{"formula": "ZnCuAl₄O₈", "sg": "F4̄3m", "xc": "PBEsol", "V/N [A^3/atom]": 9.5}
{"formula": "TaW₃S₆Te₂", "sg": "P3m1", "case": "I substitutional on Te (9-fold site), 1 in 6", "xc": "r2SCAN+D3(BJ)", "remark": "doubtful", "density of electronic states g(E) within roughly 0.4 eV on either side of the Fermi level [states/eV per atom]": 0.170}
{"formula": "rhombohedral LN", "sg": "R3c", "xc": "WC", "V/N [A^3/atom]": 10.6, "experiment": "volume = 10.63 Å³/atom (293 K, diffraction)"}
{"formula": "C40 tantalum disilicide(0001) surface", "case": "8.7 Å film", "xc": "LDA", "work function [eV]": 4.42, "experiment": "TaSi2 (P6222): work function = 4.71 eV (298 K)"}
{"formula": "TaNbC₂", "sg": "P6̄m2", "case": "W substitutional on Nb, 1 in 9", "xc": "LDA", "lattice parameter along the a axis [angstrom]": 2.999, "lattice parameter c [angstrom]": 5.683, "doped-site bond distance d_avg, averaged over the 6 nearest neighbours [angstrom]": 2.202, "change in average atomic volume [%]": -0.556}
{"formula": "IrPtSi₂(001) surface", "sg": "P2₁/m", "case": "6.0 Å film", "xc": "PBEsol", "density of electronic states g(E) within roughly 0.2 eV on either side of the Fermi level [states/eV per atom]": 0.369}
{"formula": "BiSbSeTe₂", "sg": "R3m", "case": "2D sheet, 2 layers", "xc": "LDA", "remark": "doubtful", "IP [eV]": 4.88}
{"formula": "AlBN2", "sg": "P3m1", "xc": "PET-MAD-S 1.6+D3(BJ) (machine-learned potential)", "V/N [A^3/atom]": 8.1}
{"formula": "manganosite (manganese monoxide)", "case": "neutral Mn vacancy defect, 32-atom cell", "xc": "PBEsol", "remark": "not the ground state", "average outward breathing displacement of the defect's nearest neighbours [angstrom]": 0.172, "maximum host-atom displacement [angstrom]": 0.172}
{"formula": "GeSiO₄(010) surface", "sg": "Cmmm", "case": "12.3 Å film", "xc": "MS2", "IP [eV]": 8.00}
{"formula": "Ti₂CN", "sg": "Pmmn", "case": "neutral H interstitial, 32-atom cell", "xc": "PBEsol", "density of electronic states g(E) within roughly 0.4 eV on either side of the Fermi level [states/eV per atom]": 0.294}
{"formula": "Sn₂GeSiO₈", "sg": "Pm", "case": "neutral O vacancy defect (site 2 of 8), 48-atom cell, from the pure elements", "xc": "PBEsol", "energy of formation [eV]": 4.70}
{"formula": "InGaSe₂", "sg": "R3m", "case": "2D sheet, 2 layers", "xc": "PBE+D3(BJ)", "electron effective mass [m0]": 0.14}
{"formula": "rutile GeO2", "sg": "P42/mnm", "case": "neutral Ge vacancy, under -2% of biaxial strain in the (001) plane, 24-atom cell", "xc": "PBE", "remark": "doubtful: the moment doesn't fit the electron count, so bands are partly filled on this k-mesh", "net spin magnetisation per cell [μB]": 3.797, "highest spin moment of any atom [μB]": 0.532}
{"formula": "Ga₄Bi₃Sb", "sg": "I4mm", "case": "S substitutional on Bi (site 2 of 2), 1 in 12", "xc": "LDA", "density of electronic states g(E) within roughly 0.4 eV on either side of the Fermi level [states/eV per atom]": 0.332}
{"formula": "wurtzite zinc(II) selenide(101̄0) surface", "sg": "P6₃mc", "case": "10.4 Å film", "xc": "LDA", "E_vac − E_CBM [eV]": 4.24, "experiment": "ZnSe (F-43m): electron affinity = 4.06 eV"}
{"formula": "SiO₂ (silicon dioxide)", "sg": "C222₁", "case": "(110) surface, 4.4 Å film", "xc": "PET-OMat-S (machine-learned potential)", "surface energy per unit area [J m-2]": 0.54, "experiment": "SiO2 (amorphous): mean surface energy = 0.27 J/m² (surface enthalpy)"}
{"formula": "Ca4Te3Se", "sg": "Pm-3m", "case": "neutral Te-on-Ca antisite (next to 6 Te), 32-atom cell", "xc": "PBEsol", "average outward breathing displacement of the defect's nearest neighbours [angstrom]": 0.027, "maximum host-atom displacement [angstrom]": 0.176}
{"formula": "InB₂N₃", "sg": "R3̄c", "case": "2D sheet, 2 layers", "xc": "PBE+D2", "IP [eV]": 5.45}
{"formula": "CoNiTi₂O₆", "sg": "R3", "xc": "PET-OMat-S (machine-learned potential)", "remark": "not the ground state", "transverse sound velocity vt of the polycrystalline aggregate [km/s]": 3.875, "elastic Debye temperature θD [K]": 590.0}
{"formula": "SnCuO₂", "sg": "P4mm", "case": "2D sheet, 4 layers", "xc": "r²SCAN", "calculated E_gap [eV]": 0.00}
{"formula": "Ge₃Si₇", "sg": "Imm2", "case": "As substitutional on Ge (site 1 of 3), 16.7% As", "xc": "PBEsol", "calculated widest gap in the density of states around EF [eV]": 0.282, "calculated E_LUMO − E_HOMO [eV]": 0.000, "experiment": "Si0.7Ge0.3 (alloy, amorphous): optical gap = 1.55 eV (film, hydrogenated (a-Si1-xGex:H), glow discharge)"}
{"formula": "Hf4Al2CN", "sg": "P-3m1", "xc": "PET-OMat-S (machine-learned potential)", "lowest optical phonon frequency at Γ (imaginary shown as negative) [cm⁻¹]": 51.48}
{"formula": "Al₆As₅P(101̄0) surface", "sg": "P31m", "case": "6.0 Å film", "xc": "r2SCAN+D3(BJ)-ATM", "surface energy per unit area [J m-2]": 0.96}